Computed values

Within HSE06, Mg4SeTe3 (No. 160) ((0001)-plane biaxial strain: -1.6%) is found to have a theoretical min. direct gap of 2.776 eV.
NbTaN (No. 129) was studied in GGA-PBEsol, where its heat of formation equals -0.8 eV atom⁻¹.
In the lab, Mo2Se3Te (alloy, P63/mmc) shows an optical gap of 1.42 eV (1 layer, photoluminescence peak). Mo2Se3Te (No. 187) was studied in HSE06+D3(BJ), where its theoretical min. direct gap equals 1.378 eV, its G_VRH equals 53.36 GPa, its Hill-averaged Young's modulus equals 126.6 GPa, its elastic stiffness constant C11 equals 206.2 GPa, its elastic stiffness constant C12 equals 44.61 GPa and its elastic stiffness constant C13 equals 17.29 GPa.
Mg3BaO4 (No. 65) was studied in rev-vdW-DF2, where its atomic volume equals 12 Å³ per atom.